Computed values

OsCs₂Br₆ in I4/mmm | r2SCAN+rVV10 | volume: 33.2 Å³ per atom
InY₃BaSi₂ in P2₁/c | r2SCAN | volume: 28.2 Å³ per atom
BiNaO₂ in Fdd2 | optB86b-vdW | volume: 15.2 Å³ per atom; vs measured: BiNaO2 (C2/c): volume 15.60 Å³/atom (diffraction)
Sr12Ni4O19 in Pmmm | r2SCAN | volume: 14.1 Å³ per atom
ZnCo₃ in Pm-3m | r2SCAN | volume: 11.4 Å³ per atom
TiY₃O₆ in C2/m | r2SCAN+U | volume: 12.9 Å³ per atom
SnInNb₂ in P-6m2 | r2SCAN | volume: 20.0 Å³ per atom
B-type yttrium sesquioxide | r2SCANh | volume: 13.7 Å³ per atom; vs measured: Y2O3 (Ia-3): volume 14.89 Å³/atom (diffraction)
VNi3P3 in Cmc21 | r2SCAN+rVV10 | volume: 12.2 Å³ per atom
ZnIrLiH₆ in F-43m | r2SCAN | volume: 7.6 Å³ per atom
BeSrRb₂H₆ in P2₁ | r2SCAN | volume: 16.3 Å³ per atom
GaLaSr₂S₅ in I4/mcm | r2SCAN | volume: 23.3 Å³ per atom
apatite-type strontium vanadate fluoride | HSE06 | volume: 15.4 Å³ per atom
AuCrF3 in Pmmn | r2SCAN+U | volume: 13.6 Å³ per atom
CrMn₂S₃ in C2/c | r2SCAN | volume: 16.7 Å³ per atom
In₂GeSe₂ in P2₁/m | r2SCAN+rVV10 | volume: 29.3 Å³ per atom